DFT results

Within PET-MAD, on a structure that it relaxed and DFT didn't, the MgHfPd(0 0 1) surface [No. 129] is found to have an E_ads(H) (MLIP relaxation and energy) of -0.12 eV, a ΔE_ads of CO (ML potential for both geometry optimisation and energy) of -0.95 eV and an adsorption energy difference E_ads(H) − E_ads(CO) from MLIP relaxations of 0.84 eV.
Within DFT (PBE), Ti3Sn2C2 [No. 164] is found to have a formation enthalpy of -0.6 eV atom⁻¹.
the MgAlSi(0 0 1) surface [No. 62] was studied in RPBE, where its RPBE-calculated hydrogen adsorption energy ΔE_H* equals -0.17 eV.
LuSeCl [No. 59] was studied in r2SCAN+rVV10, where its calculated density equals 5.94 g/cc, its energy above the lowest-energy combination of other phases equals 7 meV atom⁻¹ and its E_coh equals 5.19 eV atom⁻¹.
the CH2-bridged silicon dimer terminated by H3CO (left) and NH2 (right) at a strain of +1% was studied in DFT (PBE), where its sum of the strain and steric energies equals 0.48 eV per dimer and its ionization energy (IE) equals 3.50 eV.
DyPtP [No. 187] was studied in DFT (r2SCAN), where its calculated density equals 11.39 g/cc, its energy above the lowest-energy combination of other phases equals -72 meV atom⁻¹ and its Fermi-level density of states equals 0.36 per eV per atom.
ordered Mg0.25Cd0.75Cl2 [No. 166] (ion: Mn2+) was studied in a hybrid's calculation of manganese's light (HSE06 ΔSCF on r2SCAN+U's structure, scaled to measurement), where its emission energy E_em of Mn²⁺ equals 1.90 eV.
Within DFT (r2SCAN), Nb5Te4 [No. 87] is found to have a formation enthalpy of -0.4 eV atom⁻¹.
the CrB-type HfPt(0 1 0) surface was studied in DFT (PBE), where its workfunction equals 4.0 eV.
Within hybrid DFT (HSE06), YBi2O4I [No. 123] is found to have a computed band gap E_g of 2.3 eV.
Within VASP (HSE06 single points, Freysoldt), threefold-coordinated oxygen vacancy adjacent to Ti in polar HfO2 at Δμ(O) = −4 eV (remark: Fermi level 2 eV below the conduction edge) is found to have an E_form of 2.09 eV.
Within r2SCAN+rVV10, TlSnCl5 [No. 12] is found to have a formation enthalpy of -1.3 eV atom⁻¹.
Within hybrid DFT (HSE06), RbSnBr3 [P4/mbm] is found to have a computed E_g^dir of 1.09 eV.
Pd7SnS [No. 38] was studied in DFT (PBEsol), where its net magnetization equals 0.0 Bohr magnetons per atom.
Within DFT (r2SCAN), ThCoC2 [No. 38] is found to have a formation enthalpy of -0.3 eV atom⁻¹.
Within DFT (r2SCAN), Ra5Sc4O11 [No. 64] is found to have a calculated density of 7.16 g/cc, an energy above the lowest-energy combination of other phases of 17 meV atom⁻¹, an E_coh of 5.98 eV atom⁻¹ and a Fermi-level density of states of 0.00 per eV per atom.